formula, space group, system, functional, remark, compression modulus [GPa], experimental value
Rh2O3(II)-type Al2O3, -, -, PBEsol, -, 242, "Al2O3 (corundum, R-3c): bulk modulus = 257 GPa (298 K, isothermal, K' fixed at 4)"
intermetallic Co2PtMn, Pmmm, -, SevenNet-0 (machine-learned potential), not the ground state; doubtful: it relaxed to a cell whose proportions differ from the given one's by over 8%, 224, -
TaNbN2 (tantalum niobium nitride), P-6m2, -, PET-OMAD-S (machine-learned potential), -, 306, -
Ga2AlP3 (gallium aluminum phosphide), I-4m2, -, SevenNet-l3i5 (machine-learned potential), -, 78, -
hexagonal CdS, -, -, PET-OMat-S+D3(BJ) (machine-learned potential), -, 58, bulk modulus = 60.7 GPa
ScInN2 (scandium indium nitride), R-3m, -, PBEsol, -, 196, -
LaSc3N4, Cmmm, on the lattice of YSc3N4, PET-OMAD-S (machine-learned potential), -, 222, -
TiSiO4, Cmmm, -, PBE, -, 235, -